When monoclinic RuAu3P3 (P2_1/m) is calculated with r2SCAN+rVV10, the volume is 16 Å³ per atom.
When beta-MnO2 (P42/mnm) is calculated with r2SCAN+U, the volume is 9 Å³ per atom. Experimentally, MnO2 (P42/mnm) has a volume of 9.24 Å³/atom (diffraction).
When monoclinic PNO5 (P2_1/m) is calculated with r2SCAN+rVV10, the volume is 11 Å³ per atom.
When monoclinic ordered In0.2Al0.8As (C2) is calculated with r2SCAN+rVV10, the volume is 24 Å³ per atom.
When monoclinic HfNbSi2 (P2_1/c) (spin polarization neglected) is calculated with DFT-r2SCAN, the volume is 16 Å³ per atom.
We ran DFT-r2SCAN on monoclinic SrRuO5 (P2_1/c) and found that its volume is 15 Å³ per atom.
When orthorhombic CaPtOF2 (Pmm2) is calculated with DFT-r2SCAN, the volume is 13 Å³ per atom.
We ran r2SCAN+rVV10 on triclinic Ta2SiO7 (P-1) and found that its volume is 13 Å³ per atom.
When orthorhombic Sr2TaP2 (Pmmn) is calculated with DFT-r2SCAN, the volume is 25 Å³ per atom.
When tetragonal NbZnAlSi (P4/nmm) is calculated with DFT-r2SCAN, the volume is 15 Å³ per atom.
We ran r2SCAN+rVV10 on Mg2HgO3 (P-1) and found that its volume is 12 Å³ per atom.
When Mn3As2 (C2/m) is calculated with r2SCAN+rVV10, the volume is 16 Å³ per atom.